Computed values

According to WC, the (0 1 0) surface of barium gallium tin arsenide Ba2GaSnAs (P2_1/m) (t_film = 6.9 Å) has an electron affinity of 2.95 eV.

At the HSE06 level, the (110) surface of Ir2Ni5Ga (Fmmm) (4.2 Å film) shows a calculated band gap of 0.00 eV.

At the HSE06 level, a (100)-cut slab of calcium magnesium antimonide CaMgSb2 (film thickness ca. 9 Å, Miller indices {100} in the underlying tetragonal lattice, Li substitution at the outermost Mg positions) (remark: doubtful: this k-mesh is coarse for a metal) shows a work function of 3.95 eV.

At the HSE06 level, perovskite CaHfS3 shows a calculated smallest direct gap of 2.339 eV.

At the HSE06 level, germanium incorporated on the silicon sublattice (site 2 of 3) in vanadium nickel silicide VNi2Si3 (R3m) (1 of 12 replaced) shows a density of states within about 0.4 eV of the Fermi level of 0.314 states/eV per atom.

According to PBEsol, the (1 0 0) surface of MnFe2Ni3 intermetallic (P4/nmm) (t_film = 5.2 Å) has a surface energy of 2.67 J/m2.

At the PBEsol+DMFT level, LaNi2Ga5 intermetallic (Immm) shows a largest lasting moment of a d shell in the paramagnet of 0.028 μB, a largest instantaneous moment of a d shell of 0.973 μB and a mass enhancement of the quasiparticles of 1.088.

At the mBEEF level, chlorine incorporated on the oxygen sublattice (4-fold site) in post-perovskite CaIrO3 (1 of 18 replaced) shows a density of states within about 0.4 eV of the Fermi level of 0.506 states/eV per atom.

When RbBr (Fm-3m) is measured, the bulk modulus is 13.7 GPa (295 K, average of room-temperature measurements in Landolt-Börnstein). According to r2SCAN, the rubidium bromide RbBr (R3m) has a bulk modulus of 14 GPa.

At the HSE06 level, tantalum incorporated on the tin sublattice in strontium tin fluoride SrSnF6 (P312) (1 of 6 replaced) shows a lattice constant a of 5.587 Å, a lattice constant c of 5.262 Å, a mean distance from the doped site to its 6 nearest neighbours of 1.984 Å and a change in volume per atom of 0.481 %.

According to r2SCAN, a neutral Y vacancy in YNiGa (Pnma) (24-atom cell, from the pure elements) has a formation energy of 3.38 eV.

At the HSE06 level, a neutral As vacancy in RaAs2O6 (P-31m) (27-atom cell) shows a calculated widest gap near the Fermi level of 1.965 eV, a calculated gap between filled and empty levels of 1.500 eV, a net spin moment of the cell of 5 μB and a largest spin moment on one atom of 0.689 μB.